When CoGe (space group No. 191) is calculated with PET-OMat-S (machine-learned potential), the V/N is 13.9 Å³/atom.
We ran rVV10 on C3HClS3 (space group No. 14) and found that its E_form is 0.03 eV/atom.
When AcCsTe2 (space group No. 194) is calculated with r²SCAN, the bulk modulus K is 24 GPa.
We ran GGA-PBEsol on Co8Cu4HfNb3 (space group No. 221) and found that its V/N is 12.1 Å³/atom.
When CoYZn4 (space group No. 216) is calculated with rSCAN (remark: doubtful: the gap is so narrow that the bands may be inverted), the harmonic average of the effective mass of holes over crystal directions is 0.192 m_e.
When FHg (space group No. 139) (P = 1 GPa) is calculated with rev-vdW-DF2, the frequency of the lowest Γ-point optical mode (negative values denote imaginary frequencies) is 44.11 cm-1.
When Ca6N6OW2 (space group No. 148) is calculated with AM05, the harmonic average of the effective mass of holes over crystal directions is 0.900 m_e.
When BCuSSe (space group No. 9) (biaxial ε∥ = -0.8%, (100) plane) is calculated with r²SCAN, the threshold energy for strong absorption (10 per micrometer) is 2.902 eV, the reflectivity at 589 nm is 27.92 %, the RI at 589 nm is 3.241, the extinction coefficient at 589 nm is 0.005, the RI at 193 nm is 2.647 and the extinction coefficient at 193 nm is 1.402.
We ran OFR2 on CaSb2RuO6 (space group R3) (-4.5% uniaxial strain along [0001], other dimensions held) and found that its total magnetic moment per atom is 0.20 μ_B/atom.
When Fe7Ga3 (space group No. 12) is calculated with MVS, the density of states within about 0.2 eV of the Fermi energy is 0.537 states/eV per atom, the spin polarization near the Fermi level is -40.85 % and the largest atomic spin magnetic moment is 2.758 μB.
We ran r²SCAN on WC-type TeZr (+3% uniaxial strain parallel to [1-100]) and found that its V/N is 24.6 Å³/atom. Experiment gives unstrained TeZr (P-6m2) a volume of 23.68 Å³/atom (diffraction).
We ran r²SCAN on hexagonal La2O3 (+3.6% [11-20]/[1-100] shear strain) and found that its ΔE vs. the undeformed cell is 2.856 meV/atom and its shear component of the stress tensor is 1.548 GPa.
When La4CuO7 (space group C2/m) (+0.8% uniaxial strain along [100]) is calculated with WC, the density of states within about 0.4 eV of the Fermi energy is 0.064 states/eV per atom.
We ran HSE on CoIr7Pd4 (space group No. 5) (remark: doubtful: it includes the strain energy of another functional's geometry) and found that its E_form is 0.07 eV/atom.
We ran HSE on ordered Sr0.5Ca0.5Sn2 (space group No. 10) and found that its theoretical electronic band gap is 0.00 eV.
When C3H9In (space group P42/n) (at 3 GPa) is calculated with HSE06+D3(BJ) (remark: without LO-TO splitting), the highest-frequency Γ mode without LO–TO splitting is 3233 cm-1.
We ran BEEF-vdW on Ag3F7Ge (space group No. 160) (with the lattice vectors of Ag3TiF7) and found that its threshold energy for strong absorption (10 per micrometer) is 3.396 eV, its reflectivity at 589 nm is 9.517 %, its RI at 589 nm is 1.882, its extinction coefficient at 589 nm is 0.117, its RI at 193 nm is 1.763 and its extinction coefficient at 193 nm is 0.355.
We ran HSE on HfNi4Li (space group F-43m) (remark: without LO-TO splitting) and found that its highest-frequency Γ mode without LO–TO splitting is 385 cm-1.
We ran r²SCAN on Au2BrCl3Cs3I (space group No. 119) and found that its V/N is 38.5 Å³/atom.
When Sc4S (space group Cmce) is calculated with SevenNet-0 (machine-learned potential), the Voigt–Reuss–Hill shear modulus is 25.80 GPa, the VRH Young's modulus is 69.19 GPa, the Poisson's ratio (Hill) is 0.341, the longitudinal sound speed in the polycrystalline material is 5.880 km/s, the polycrystalline transverse sound velocity is 2.887 km/s and the Debye temperature from elastic constants is 340.7 K.
We ran SevenNet-l3i5 (machine-learned potential) on Ga2N5Sb3 (space group No. 119) and found that its V/N is 15.7 Å³/atom.
When BaP2Zr (space group No. 166) is calculated with r2SCAN+SOC, the V/N is 25.0 Å³/atom.
We ran r2SCAN+D3(BJ) on stibnite S3Sb2 (space group No. 62) (+0.75% uniaxial strain parallel to [001]) and found that its electron band mass is 0.42 m_e.
When Ga5B3N7P (space group P3m1) is calculated with HSE, the theoretical electronic band gap is 0.00 eV.